{"formula": "FeSe", "case": "freestanding sheet, isotropic in-plane strain of +3%", "xc": "r²SCAN", "remark": "doubtful", "density of states within about 0.2 eV of the Fermi level [states/eV per atom]": 0.564}
{"formula": "ordered Ga0.5Al0.5N", "sg": "P3m1", "xc": "LDA", "volume [Å³/atom]": 11}
{"formula": "LaZn2", "sg": "Imma", "experiment": "formation enthalpy = -101.1 kJ/mol, or -0.3493 eV/atom (powder, 298 K, solution calorimetry in liquid tin)", "xc": "r²SCAN", "formation energy [eV/atom]": -0.4}
{"formula": "ordered Hf0.5Ti2.5CN", "sg": "C2", "xc": "PBEsol", "density of states within about 0.2 eV of the Fermi level [states/eV per atom]": 0.747}